Computed values

With r²SCAN+rVV10, we obtain for Hg4Cl3 (space group C2/m) an E_form of -0.62 eV per atom. With r2SCAN, we obtain for RbMg2As2H (space group P3m1, trigonal) a total magnetic moment per atom of 0.00 μ_B/atom. With Boltzmann equation in r²SCAN+rVV10, we obtain for Hg3Cd3Sb2Br6 (space group P-3m1, trigonal) an orientation-averaged phonon thermal conductivity at room temperature from r²SCAN Boltzmann transport calculations of 0.81 W/m-K. With r2SCAN, we obtain for IrI3 (iridium(III) iodide) (space group C2/m, monoclinic) an electronic dielectric constant of 6.97. With r2SCAN, we obtain for NaCuTe (space group Pnma, orthorhombic) an average volume per atom of 21.8 Å^3/atom. Experiment gives NaCuTe (P4/nmm) a volume of 22.73 Å³/atom (diffraction). With a learned potential, on a structure that the potential relaxed and DFT didn't, we obtain for Na2NO3F (space group Pnma, orthorhombic) a volume after relaxation with a machine-learning interatomic potential instead of DFT of 13.03 Å^3/atom, a MLIP formation energy (MLIP-relaxed structure, no DFT relaxation) of -1.510 eV per atom and a ML-potential decomposition energy (negative if stable, structure relaxed by the potential and not by DFT) of 56 meV per atom. Calculations on CaMn2As2 (space group P-3m1) with r2SCAN yield a calculated density of 4.62 g cm⁻³ and a crystal binding energy relative to isolated atoms of 3.77 eV per atom. Calculations on PaRuSn (space group Pnma, orthorhombic) with r2SCAN yield a K0 of 96 GPa, a modulus of rigidity (G) of 34 GPa and an E of 91 GPa. Calculations on Rh3PbB2 (space group P6/mmm, hexagonal) with r²SCAN+rVV10 yield an average volume per atom of 13.3 Å^3/atom. Calculations on Na3Cu3P2 (space group P-3m1, trigonal) with r²SCAN+rVV10 yield a lowest zone-centre optical mode frequency of -94 1/cm and a highest zone-centre vibrational frequency including the LO shift of 417 1/cm. Calculations on CsAu4Cd4 (space group P4/mmm, tetragonal) with r²SCAN+rVV10 yield a total magnetic moment per atom of 0.00 μ_B/atom. Calculations on Tl2Cu2HfS4 (space group C2/m) with r2SCAN yield a total magnetic moment per atom of 0.00 μ_B/atom. Calculations on Na2MnTeO6 (space group R3) with r²SCAN+U yield a calculated density of 4.50 g cm⁻³ and a formation energy ΔEcp relative to the most competing phases of 8 meV per atom. Calculations on SrLaNi4P4 (space group P4/nmm) with PBEsol, quasi-harmonic to first order yield a mean linear thermal expansivity at room temperature calculated with the PBEsol functional of 19.4 ppm/K, a PBEsol Grüneisen parameter γ at room temperature of 2.25 and a PBEsol temperature derivative of pressure at constant volume at room temperature of 5.74 MPa/K. Calculations on layered perovskite calcium pyroniobate (space group P21, monoclinic) with r2SCAN yield a calculated density of 4.49 g cm⁻³, a formation energy ΔEcp relative to the most competing phases of -20 meV per atom and a crystal binding energy relative to isolated atoms of 6.56 eV per atom. When it is measured, the density is 4.39 g/cm³. With HSE06, we obtain for CsCuMoO4 (space group F-43m, cubic) a calculated minimum direct energy gap of 3.65 eV, a calculated density of 3.63 g cm⁻³ and a formation energy ΔEcp relative to the most competing phases of 25 meV per atom. Calculations on CaI2 (calcium iodide) (space group Fd-3m, cubic) with r²SCAN+rVV10 yield a calculated density of 3.98 g cm⁻³, a formation energy ΔEcp relative to the most competing phases of -700 meV per atom and a crystal binding energy relative to isolated atoms of 3.55 eV per atom. As measured, CaI2 (P-3m1) has a density of 3.96 g/cm³ (288 to 298 K) and a cohesive energy of 224.7 kcal/mol. With r2SCAN, we obtain for antiperovskite Co3PdN a max. atomic moment of 1.74 μB, a saturation magnetic polarisation Js of 1.21 T, an absolute value of the spin polarization at EF of 82 % and an energy of the lowest non-ferromagnetic order relative to the ferromagnetic state of 91 meV per magnetic atom. In the lab, Co3PdN (Pm-3m) shows an ordered moment of 1.2 μB (film, for Co, magnetometry). With derived from perturbation theory for the dielectric response (r²SCAN), we obtain for PdSiS (space group Pca21) a maximum principal refractive index n_max of 4.23 and a mean Born dynamical charge on Pd of -1.60 e. Calculations on ZrSeS (space group P3m1) with r²SCAN+D4 yield a minimum energy spacing between the highest and second-highest valence bands near the band edge of 0.00 eV, a smallest principal effective mass of holes of 0.35 m0, an effective hole mass mh* along the direction of largest mass of 1.54 m0 and a vertical energy spacing from the valence band edge to the next band below of 0.00 eV. Calculations on OsSbP (space group P21/c, monoclinic) with r2SCAN yield an average volume per atom of 18.0 Å^3/atom. With r2SCAN, we obtain for KNbTe2 (space group P63/mmc, hexagonal) a calculated density of 5.66 g cm⁻³ and a crystal binding energy relative to isolated atoms of 3.74 eV per atom. With r2SCAN, we obtain for Hf2TiSb (space group Cmcm, orthorhombic) a max. atomic moment of 0.98 μB, a saturation magnetic polarisation Js of 0.18 T, an absolute value of the spin polarization at EF of 13 % and an energy of the lowest non-ferromagnetic order relative to the ferromagnetic state of 4 meV per magnetic atom. Calculations on Ge4As3P5 (space group Cm) with HSE06 yield a calculated minimum direct energy gap of 2.09 eV. With r²SCAN+rVV10, we obtain for Li6PdPt2 (space group P6/mmm, hexagonal) a spin polarization of the current (negative for minority spin) of 0.0 %, an rms group velocity of electrons at the Fermi energy of 8.95 10⁵ m/s, a ħω_p (minimum over directions) of 3.99 eV, a resistivity scaling figure of merit ρ0 × λ of 13.3 10⁻¹⁶ Ω m², a resistivity–mean free path product along the most favorable axis of 6.8 10⁻¹⁶ Ω m² and a worst-axis ρλ product of 25.8 10⁻¹⁶ Ω m². Calculations on TaVH3 (space group P4/nmm, tetragonal) with r2SCAN yield an average volume per atom of 7.8 Å^3/atom. Calculations on LiCaScN2 (space group P3m1, trigonal) with r²SCAN+rVV10, for one domain at 0 K yield a magnitude of the longitudinal piezoelectric coefficient d33 along c of 2.1 pC/N. With r2SCAN, we obtain for In2SeS (space group P4/mmm) an average volume per atom of 23.8 Å^3/atom. Calculations on Sc2MgH2 (space group I4/mmm, tetragonal) with r2SCAN yield a r2SCAN plasma frequency of 3.44 eV, a line resistivity at 8 nm linewidth and 300 K (square cross-section, r2SCAN) of 26.2 uOhm cm, a resistivity due to phonon scattering at 77 K, calculated with Ziman's formula of 2.56 uOhm cm, a temperature coefficient of the phonon-limited resistivity at room temperature in r2SCAN of 0.397 % per K, a Drude relaxation time at room temperature (r2SCAN) of 18.7 fs and a r2SCAN electrical resistivity anisotropy ratio (max/min) of 2.69. Calculations on Li6NCl3 (space group I4/m, tetragonal) with r²SCAN+D4 yield a calculated density of 1.77 g cm⁻³ and a formation energy ΔEcp relative to the most competing phases of 48 meV per atom. Calculations on Tl3AsSe3 (thallium arsenic selenide) (space group R3m, rhombohedral) with HSE06 yield a calculated band gap of 1.02 eV. As measured, it has a band gap of 1.3 eV. Calculations on Ba2AlSbO6 (space group Fm-3m, cubic) with HSE06 yield an E_form of -2.51 eV per atom.